Calculated properties

Mn3 Sn2 (#62), applied [100]–[010] shear of +1.8% by r2SCAN → magnetic moment per atom 2.13 μB per atom
Cu1 Pt1 Sc1 Tl1 (#216) by PBEsol → volume per atom 17.1 Å³ per atom
Ag1 Cd1 K1 S2 (#13) by PBEsol → theoretical energy band gap 1.95 eV [measured: Ag1 Cd1 K1 S2 (alloy, P-3m1): band gap 1.92 eV (diffuse reflectance)]
Nb1 S1 Te1 (#8), at 6 gigapascals by HSE06 → theoretical energy band gap 0.00 eV